First-principles data

We ran LDA on Au<sub>2</sub>LaNbTa (I-4m2, tetragonal) (remark: doubtful: it includes the strain energy of another functional's geometry) and found that its E<sub>f</sub> is -0.13 eV atom⁻¹. We ran r²SCAN on Hf<sub>2</sub>HgPt<sub>2</sub>Zn (C2/m, monoclinic) ((001) in-plane biaxial strain of +0.8%) and found that its distance from zinc to the furthest atom in its first coordination sphere is 3.248 angstrom and its strain along the (001) plane normal is -0.729 %. When Cu<sub>3</sub>MnNi<sub>4</sub> (Fmm2, orthorhombic) is calculated with r²SCAN, the density is 8.865 g/cm^3, the ⟨d<sub>NN</sub>⟩ is 2.463 angstrom, the unit cell dimension a is 5.038 angstrom, the lattice parameter b is 7.077 angstrom, the unit-cell parameter c is 10.09 angstrom and the avg. distance from Cu to its 12 NNs is 2.523 angstrom. We ran r2SCAN+rVV10+SOC on GeLiNaPbS<sub>4</sub> (I-4, tetragonal) (remark: doubtful: the cell and its end members may not have kept one structure) and found that its mixing enthalpy with respect to I-42m Li<sub>2</sub>PbGeS<sub>4</sub> and I-42m Na<sub>2</sub>PbGeS<sub>4</sub> is -1.862 meV atom⁻¹. When Ta4Nb3 (P6/mmm) is calculated with GGA-PBEsol, the mean atomic volume is 18.0 Å³ per atom. When HfO<sub>8</sub>Si<sub>2</sub>Sn (Cmmm, orthorhombic) is calculated with SCAN, the directional harmonic mean hole mass ⟨1/m<sub>h</sub>*⟩⁻¹ is 1.518 m0. We ran HSE06 on MgRh5 (R32) (+2.4% biaxial strain in the (0001) plane, other dimensions held) and found that its density of states within about 0.2 eV of the Fermi energy is 0.953 states/eV per atom, its strain energy is 23.29 meV atom⁻¹ and its avg. in-plane stress (+ = tension) is 10.59 GPa. When TaMoSi (Fmmm) is calculated with r²SCAN, the density is 11.10 g/cm^3, the ⟨d<sub>NN</sub>⟩ is 2.561 angstrom, the unit cell dimension a is 5.012 angstrom, the lattice parameter b is 8.463 angstrom, the unit-cell parameter c is 8.606 angstrom and the ⟨d⟩ from the Mo site to its 15 NNs is 2.964 angstrom. We ran GGA-PBEsol on Al<sub>3</sub>CoRh<sub>2</sub> (P4/mmm, tetragonal) and found that its polycrystalline transverse sound velocity is 3.884 km s⁻¹ and its θ<sub>D</sub> from the mean sound velocity is 553.6 K. We ran PET-OMat-S+D3(BJ) (machine-learned potential) on BrGa<sub>2</sub>IS<sub>2</sub> (Pmm2, orthorhombic) and found that its mean atomic volume is 24.8 Å³ per atom. We ran MS0 on LuSb2O4Cl (P4/mmm) and found that its E<sub>f</sub> is -2.12 eV atom⁻¹. When Mo<sub>4</sub>NbW (Cmmm, orthorhombic) is calculated with HISS, the theoretical E<sub>g</sub> is 0.00 eV. We ran GW (G0W0@PBEsol) on tetragonal O<sub>2</sub>Zr (biaxially strained by +2% in the (100) plane, cell otherwise fixed) and found that its theoretical lowest direct band-gap energy E<sub>dir</sub> is 5.706 eV. In the lab, O2Zr (tetragonal, P42/nmc) shows a smallest direct gap of 5.87 eV (film, nanostructure, 5 nm layers in Al2O3 nanolaminate, Al2O3 absorption subtracted, optical transmission and reflection). We ran GGA-PBEsol on Ir<sub>4</sub>Ni (R-3m, rhombohedral) (remark: without LO-TO splitting) and found that its highest phonon wavenumber at q = 0 (without LO–TO splitting) is 265 1/cm. When c-Si is calculated with LAK, the mean atomic volume is 20.4 Å³ per atom. Measurements on it find a volume of 20.02 Å³/atom (300 K, diffraction). When MnPbTi (P6<sub>3</sub>/mmc, hexagonal) is calculated with r²SCAN (remark: doubtful; without LO-TO splitting), the highest phonon wavenumber at q = 0 (without LO–TO splitting) is 203 1/cm.